Simulation summary

[PW91] rhodium aluminide (RhAl) [P6_3/mmc, hexagonal] (remark: doubtful): average v_F = 4.738 10⁵ m/s
[r²SCAN] Hf2Pd [I4/mmm]: ab-plane ρ × λ = 12.06 10⁻¹⁶ Ω m², ρλ along the c-axis = 12.21 10⁻¹⁶ Ω m²
[LDA] ordered Mg0.5Zn0.5Se [P3m1, trigonal], -1.5% biaxial strain in the (0001) plane, other dimensions held: electron effective mass m* = 0.13 m_e
[EAM (force field)] Ti-Co-Cu compound TiCoCu2 [P4mm, tetragonal] (remark: doubtful: it relaxed to a cell whose proportions differ from the given one's by over 8%): atomic volume = 13.2 Å3/atom
[GFN1-xTB (tight binding)] wurtzite indium nitride [P6_3mc, hexagonal], -3% biaxial strain in the (0001) plane: atomic volume = 16.8 Å3/atom [measured: unstrained InN (P63mc): volume = 15.39 Å³/atom (diffraction)]
[GGA-PBE] antifluorite sodium selenide (remark: doubtful): hole eff. mass (directional harmonic avg.) = 0.765 m_e
[PET-OMAD-S (machine-learned potential)] ordered Hf0.75Zr0.25NiSn [P-43m, cubic]: atomic volume = 18.4 Å3/atom
[GGA-PBEsol] ordered Si0.5Ge0.25Sn0.25 [P-4m2, tetragonal]: atomic volume = 24.0 Å3/atom
[GGA-PBEsol] Y-Ag-In compound YAg2In [Fm-3m, cubic]: a-axis lattice constant = 6.878 Å, mass density = 8.564 g/cc, average nearest-neighbour interatomic distance = 2.978 Å [measured: a = 6.914 Å (diffraction)]
[MACE-MPA-0 (machine-learned potential)] PtSb (platinum antimonide) [P6_3/mmc, hexagonal], on the lattice of NiSb: stiffness matrix element C44 = 74.79 GPa, Poisson's ratio from the Hill-averaged bulk and shear moduli = 0.416
[GGA-PBEsol] CaGaO [P4/nmm]: heat of formation = -1.82 eV/atom
[GGA-PBEsol] Au-Al-Ga compound AuAlGa [R-3m, rhombohedral], 2 + 2 superlattice: bulk modulus = 104 GPa
[TPSS] ordered Mg0.5Cd0.5S [P-4m2, tetragonal], +3% biaxial strain in the (001) plane: theoretical energy band gap = 2.29 eV
[LDA (VWN)] α-Sn [Fd-3m], +3% biaxial strain in the (001) plane: near-Fermi-level density of states (DOS, window half-width ≈ 0.2 eV) = 0.119 states/eV per atom
[PW91] rock-salt titanium nitride, at 4.5 GPa: near-Fermi-level density of states (DOS, window half-width ≈ 0.2 eV) = 0.422 states/eV per atom, average v_F = 7.018 10⁵ m/s, isotropically averaged Drude plasma energy = 7.726 eV, (ρλ)_avg over directions = 5.998 10⁻¹⁶ Ω m² [measured: TiN (Fm-3m) at ambient pressure: plasma energy = 7 eV]
[LDA] lithium barium fluoride (LiBaF3) [Pm-3m, cubic], at 2 GPa: theoretical energy band gap = 6.63 eV [measured: LiBaF3 (Pm-3m) at ambient pressure: band gap = 9.8 eV]